the ruthenium iridium oxide Ru$_{3}$IrO$_{8}$ in Immm was studied in r2SCAN, where its volume equals 10 Å³/atom. the praseodymium cobalt tin hydride PrCoSnH$_{2}$ in P6$_{3}$/mmc was studied in r2SCAN, where its volume equals 14 Å³/atom. In the lab, MgNb2O6 (Pbcn) shows a volume of 11.31 Å³/atom (diffraction). columbite magnesium niobate (no spin) was studied in r2SCAN, where its volume equals 12 Å³/atom. Within r²SCAN+rVV10, Cs$_{8}$Ga$_{7}$TcO$_{20}$H$_{4}$ in P1 is found to have a volume of 17 Å³/atom. Ta2O5(CO2) in P-1 was studied in r²SCAN+rVV10, where its volume equals 12 Å³/atom. Co$_{2}$ClF$_{3}$ in P$\bar{1}$ was studied in r²SCAN+U+rVV10, where its volume equals 14 Å³/atom. ZrN2O5 in P-1 was studied in r²SCAN+rVV10, where its volume equals 13 Å³/atom. CaMn4C4 in I4/m was studied in r2SCAN, where its volume equals 11 Å³/atom.